[HSE06] monoclinic Cu₂GeS₃, shear strain of +1.12% between the [001] and [010] directions: calculated minimum direct energy gap = 1.444 eV, strain-induced change in total energy = 0.255 meV/atom, τ = 0.441 GPa; vs measured: unstrained Cu2GeS3 (Cc): band gap = 1.59 eV (exciton photoluminescence)
[DSH] MgSc₂SiSe₆ (space group R3̄): calculated minimum direct energy gap = 1.402 eV
[MN12-SX] Pb₂Sc₂O₅ (space group P4/mmm): calculated minimum direct energy gap = 1.835 eV
[GW (G₀W₀@HSE06)] MgPb₃Se₂Te₂ (space group Cmm2): calculated minimum direct energy gap = 1.257 eV
[vdW-DF] Ca₃V₂O₈ (space group C2/m), uniaxially strained by -1.5% along [010]: calculated minimum direct energy gap = 3.644 eV; vs measured: unstrained Ca3V2O8 (R3c): optical gap = 3.55 eV (powder, UV-vis diffuse reflectance onset)
[PBE0@PBE] ordered Hg₀.₃₇₅Mg₀.₆₂₅S₀.₈₇₅Se₀.₁₂₅ (space group P3m1), -1% (0001) biaxial strain: calculated minimum direct energy gap = 2.195 eV
[PBEsol] MgHg₂Be₂Te₅ (space group R3m): calculated minimum direct energy gap = 0.586 eV
[HSE12s] CsAuBr₂ (space group P4/nmm): calculated minimum direct energy gap = 2.263 eV, directionally averaged hole effective mass (harmonic mean) = 1.054 m_e
[GW (G₀W₀@r2SCAN)] Pb₇SnS₆Se₂ (space group C2/m): calculated minimum direct energy gap = 0.518 eV
[HSE06] Ag₆Si₂O₇ (space group C2/m): calculated minimum direct energy gap = 1.458 eV
[PBEsol+D3(BJ)] C₆N₄ (space group P2₁/c): calculated minimum direct energy gap = 2.305 eV
[GW (G₀W₀@r2SCAN)] KBaP (space group F4̄3m), (110) plane strained biaxially by +2.4%, remaining dimensions unchanged: calculated minimum direct energy gap = 2.238 eV